rev-vdW-DF2 predicts that CaSnCl4 [C2/m] (remark: doubtful) has a directionally averaged hole effective mass (harmonic mean) of 1.104 m_0. PBEsol gives MoCo2Ti [I-4m2] (pressurized to 10 GPa) a DOS near E_F (about ±0.2 eV) of 1.010 states/eV per atom, an average band velocity magnitude at E_F of 2.624 10⁵ m/s and an enthalpy difference with respect to the I4/mmm structure of 67.41 meV per atom. B3LYP gives Pb2Hg3Te5 [I-4m2] a theoretical band-gap energy of 1.08 eV. PBEsol gives ordered LiBr0.5I0.5 [P4/mmm] a theoretical direct band gap of 4.431 eV. HSE06 gives RbCaRhF6 [F-43m] a theoretical direct band gap of 4.698 eV. SCAN predicts that ordered AlP0.4Sb0.6 [Imm2] (remark: doubtful: it includes the strain energy of another functional's geometry) has a formation energy of -0.37 eV/atom. PET-OMat-S (machine-learned potential) predicts that SrRhAg2F8 [I-4m2] (pressurized to 4 GPa) has a cell volume per atom of 13.5 Å^3/atom. G0W0+BSE predicts that delafossite YCuO2 [R-3m] (ε_biax = +2.4% in the (10-10) plane) has an exciton binding energy (lowest direct state) of 1.093 eV, a lowest optically allowed excitonic transition energy of 3.461 eV and a refractive index n at 589 nm with electron-hole interaction of 2.333. SevenNet-0 (machine-learned potential) gives Pt2CuAl [Pmmm] a shear modulus (VRH average) of 33.61 GPa, a Hill-averaged Young's modulus of 95.25 GPa, a ΔE relative to P4/mmm of 10.10 meV per atom, a Poisson's ratio (Voigt–Reuss–Hill average) of 0.417, a longitudinal sound velocity v_l (polycrystalline) of 4.088 km s⁻¹ and a shear sound speed (polycrystalline) of 1.542 km s⁻¹. r2SCAN predicts that barium metaniobate [Pmma] (ε_biax = -0.8% in the (010) plane) has a cell volume per atom of 13.9 Å^3/atom. When unstrained BaNb2O6 (P21/c) is measured, the volume is 13.86 Å³/atom (diffraction). LDA gives Sr2Ir2Al7Cd [P2/m] a DOS near E_F (about ±0.4 eV) of 0.375 states/eV per atom. r2SCAN gives Lu2OS2 [P2_1/c] (pressurized to 10 GPa) a cell length a of 7.856 Å, a b-axis length of 6.621 Å, a cell parameter along the c axis of 6.570 Å, a density of 8.505 g/cm³, an avg. NN distance r_NN of 2.350 Å and a minimum first-shell distance around Lu of 2.152 Å. MGGAC predicts that Ba3Ga2O6 [I4/mmm] has a conduction-band effective mass of 0.42 m_0. PBEsol gives CsUCuSe3 [Cmcm] (ε_biax = +1.5% in the (100) plane) a magnetic moment of 0.33 μB/atom. MEAM (force field) predicts that MnFe [Pm-3m] (remark: without LO-TO splitting) has a highest phonon wavenumber at q = 0 (without LO–TO splitting) of 232 cm⁻¹. EAM (force field) predicts that Ti2Al5 [R-3m] has a B_0 of 70 GPa. HSE06 predicts that CaIrO3-type aluminum oxide [Cmcm] (pressurized to 6 GPa) has a theoretical band-gap energy of 6.83 eV. In experiments on Al2O3 (sapphire, R-3c) at ambient pressure, the band gap is 9.25 eV. PET-OMat-S+D3(BJ) (machine-learned potential) predicts that ZrTeHI [R3m] has a B_0 of 44 GPa. HSE06 predicts that MgVF6 [C2/m] has a cell volume per atom of 14.1 Å^3/atom. rSCAN predicts that Mg2HgO3 [P2/m] (at the lattice parameters of Mg2CdO3) has an E_onset (α = 10 μm⁻¹) of 2.753 eV, a R at 589 nm of 17.12 %, a n(589 nm) of 2.400, a k (589 nm) of 0.148, a n(193 nm) of 1.792 and a k (193 nm) of 0.970. PBEsol gives Ni5Ge [C2/m] (on the lattice of Pd5Ge) a magnetic moment of 0.23 μB/atom. BEEF-vdW gives TaRh2Al [P4/mmm] (uniaxial strain ε = -3% along [110]) a cell volume per atom of 14.7 Å^3/atom. HSE06 predicts that ZrAuGa [P6_3/mmc] has a DOS near E_F (about ±0.2 eV) of 0.584 states/eV per atom, a shear modulus (VRH average) of 61.12 GPa, a Hill-averaged Young's modulus of 159.3 GPa, a c11 of 263.7 GPa, a c12 of 90.86 GPa and a c13 of 102.6 GPa. PBEsol predicts that HgGeBi2 [I-42d] (uniaxial strain ε = +0.8% along [110]) has a cell volume per atom of 34.5 Å^3/atom.